According to LDA, Br2FNa (P4/mmm) (at 1.5 GPa) has a theoretical energy gap of 0.00 eV.
According to PBEsol, CaO2Zn (P-4m2) (+1.5% (001) biaxial strain) has a min. optical phonon freq. at Γ (imag. as negative) of 174.0 1/cm.
According to MACE-MPA-0 (machine-learned potential), CuAu-ordered Ga2AsSb (P-4m2) (+1.2% biaxial strain in the (001) plane) has a min. optical phonon freq. at Γ (imag. as negative) of 65.21 1/cm.
According to AM05, ScAlO3 (scandium orthoaluminate) (R-3c) (at 10 GPa) (remark: doubtful: the differences between the cells may be largely numerical noise or rounding) has an electron effective mass of 2.03 mₑ.
At the r²SCAN level, GaIn4PSb4 (Cm) (+2% (010) biaxial strain) shows an E(ε) − E(0) of 7.257 meV atom⁻¹ and a mean in-plane normal stress in the tension-positive convention of 1.872 GPa.
At the PBEsol level, Al4CoPtRh2 (Cmmm) shows a theoretical energy gap of 0.00 eV.
According to PBEsol, orthorhombic ruthenium diboride (+2.4% biaxial strain parallel to (001), zero out-of-plane strain) has a theoretical energy gap of 0.00 eV. When unstrained RuB2 (Pmmn) is measured, the band gap is 0 eV (a metal, no gap).
At the PBE level, FeOCl (iron(III) oxychloride) (P2/c) shows a maximum local spin moment of 3.638 Bohr magnetons.
According to PBE0, CaF2 (Fm-3m) has a theoretical energy gap of 9.95 eV. Experiment gives it a band gap of 12.1 eV.
At the PET-OMat-S (machine-learned potential) level, MgMnTe2 (R3m) (remark: not the ground state; without LO-TO splitting) shows a maximum zone-center phonon frequency (no LO-TO splitting) of 244 1/cm.
According to optB88-vdW, a 2D sheet of HfS4Sn (remark: doubtful: the gap is so narrow that the bands may be inverted) has a harmonic mean of the directional hole effective masses of 0.310 mₑ.
At the PBEsol level, C8Nb7Ta (P2/m) (+1% (001) biaxial strain) shows a DOS within ~0.4 eV of EF of 0.360 states/eV per atom, an E(ε) − E(0) of 4.102 meV atom⁻¹ and a mean in-plane normal stress in the tension-positive convention of 6.021 GPa.
At the PET-OMAD-S (machine-learned potential) level, NiAs-type PtBi (P63/mmc) shows a cell volume per atom of 22.6 Å3/atom. In the lab, it shows a volume of 22.13 Å³/atom (diffraction).
According to LDA (VWN), CoMnPb2Y2 (P-4m2) has a total DOS at the Fermi energy of 0.949 states/eV per atom, a spin polarisation in the vicinity of the Fermi level of 31.02 % and a maximum local spin moment of 3.213 Bohr magnetons.
According to WC, Ge5N8Si (I-4) (+2% (001) biaxial strain) has an electron effective mass of 0.25 mₑ.
At the PBE level, Sc2AlN3 (I4/mmm) (-2.4% biaxial strain in the (110) plane) shows an E(ε) − E(0) of 18.09 meV atom⁻¹ and a mean in-plane normal stress in the tension-positive convention of -11.82 GPa.